TM run on Na2MoF6 (P-31m, No. 162) finished: total magnetic moment per atom = 0.22 Bohr magnetons per atom
r²SCAN run on Mo2C (Pbcn, No. 60), (110)-oriented surface, slab thickness = 3.7 Å finished: theoretical energy band gap = 0.00 eV; vs measured: bulk Mo2C (Pbcn): band gap = 0 eV (a metal, no gap)